Within r2SCAN meta-GGA, C12H30I4N2 in C2/m is found to have a mean atomic volume of 12.1 Å³/atom. Measurements on it find a volume of 11.72 Å³/atom (295 K, diffraction).
Within r2SCAN meta-GGA, O'3-NaNiO2 in C2/m (-0.75% biaxial strain in the (001) plane) is found to have a mean atomic volume of 9.6 Å³/atom. In experiments on unstrained NaNiO2 (C2/m), the volume is 9.98 Å³/atom (diffraction).
Sc2Sb2Se3Te3 in Pm (at 4 GPa) was studied in OFR2, where its mean atomic volume equals 25.4 Å³/atom.
Within DFT (PBEsol), Pd6AlSb in Cmmm (remark: doubtful: it relaxed to a cell whose proportions differ from the given one's by over 8%) is found to have a mean atomic volume of 15.0 Å³/atom.